DFT results

Compound & Space group & Case & Method & Remark & Computed bandgap [eV] & lab value \\
\hline
tetragonal HfSiO$_{4}$ & P$\bar{4}$2$_{1}$m & - & HSE06@PBE & - & 5.1 & HfSiO4 (amorphous): band gap 6.0 eV \\
Rb2TeI6 & Fm-3m & on the lattice of Cs2TeI6 & MS2 & - & 1.5 & unstrained Rb2TeI6 (P4/mnc): optical gap 1.46 eV (300 K, diffuse reflectance) \\
Janus SnSSe & P3m1 & - & GW (G0W0@PBE) & - & 1.4 & SnSSe (alloy, P-3m1): band gap 1.59 eV (nanostructure, diffuse reflectance) \\
AlLiCl$_{4}$ & - & freestanding sheet & DFT-HSE06 & - & 6.0 & - \\
monoclinic Mo$_{3}$WS$_{6}$Se$_{2}$ & Cm & (100) plane strained biaxially by +4.5%, remaining dimensions unchanged & PBE+D3(BJ) & - & 0.3 & - \\
PbCdO$_{2}$ & - & freestanding sheet & DFT-HSE06 & - & 2.5 & - \\
monoclinic Pt$_{3}$S$_{2}$Se$_{4}$ & C2/m & (001) biaxial strain, ε = -2.4% & PBE+D3(BJ) & - & 0.0 & - \\
cubic TaZrCl$_{6}$ & Fm$\bar{3}$m & - & DFT-PBEsol & - & 0.0 & - \\
cubic InAl$_{3}$As$_{4}$ & P$\bar{4}$3m & constrained to the InGa$_{3}$As$_{4}$ lattice & HSE06@PBE & - & 2.1 & - \\
B1 ZnO & - & (001) plane strained biaxially by +4.5%, remaining dimensions unchanged & HSE06@PBE & - & 1.9 & unstrained ZnO (wurtzite, P63mc): band gap 3.2 eV \\
monoclinic AlIn$_{2}$Cu$_{3}$O$_{6}$ & C2/m & (001) biaxial strain, ε = +3% & DFT-PBE & - & 0.3 & - \\
monoclinic TiZr$_{2}$HfO$_{8}$ & P2/m & (001) biaxial strain, ε = +1% & PBE0 & - & 4.7 & - \\
In2AlN3 & Cmc21 & -3% uniaxial strain along [010] & DFT-PBE & - & 0.9 & - \\
tetragonal NbScBa$_{2}$O$_{6}$ & P4/mmm & uniaxial [110] strain of +1% & DFT-PBE & - & 0.5 & - \\
orthorhombic ReMo$_{3}$S$_{8}$ & Pmm2 & uniaxial [010] strain of +0.5% & PBE+D3(BJ) & - & 0.0 & - \\
orthorhombic Hf$_{2}$Sr$_{2}$SiCl$_{5}$ & Immm & - & DFT-PBEsol & - & 0.0 & - \\
tetragonal TiZrCa$_{2}$O$_{6}$ & I4/m & constrained to the Sr$_{2}$ZrTiO$_{6}$ lattice & DFT-PBE & - & 2.7 & - \\
orthorhombic FeAgO$_{2}$ & Cmcm & uniaxial [100] strain of +1% & DFT-PBE & - & 0.0 & unstrained FeAgO2 (3-layer polytype, R-3m): optical gap 1.82 eV (powder, diffuse reflectance) \\
Ca2RuSnO6 & P4/mmm & - & DFT-PBE & - & 0.0 & - \\
monoclinic ZnMn$_{2}$CdSe$_{4}$ & Pm & - & DFT-HSE06 & not the ground state & 1.5 & - \\
AlGaIn2P4 & P3m1, No. 156 & P3m1 order with 40% unlike pairs & HSE06@PBE & - & 1.5 & Al0.25Ga0.25In0.5P (alloy, F-43m): band gap 2.25 eV (disordered alloy, at direct-indirect crossover composition) \\
SnSe & - & freestanding sheet, constrained to the GeSe lattice & DFT-HSE06 & - & 1.4 & - \\
orthorhombic CdAu$_{2}$Pt$_{4}$Li & Pmmm & (001) biaxial strain, ε = -1.2% & DFT-r2SCAN & - & 0.0 & - \\
trigonal Zr$_{2}$Si$_{3}$C$_{5}$ & P3m1 & - & DFT (LDA) & - & 0.8 & - \\